First-principles data

TiO$_{2}$-B | Buckingham (force field) | volume 12 Å³/atom; vs lab value: TiO2 (P42/mnm): volume 10.41 Å³/atom (diffraction)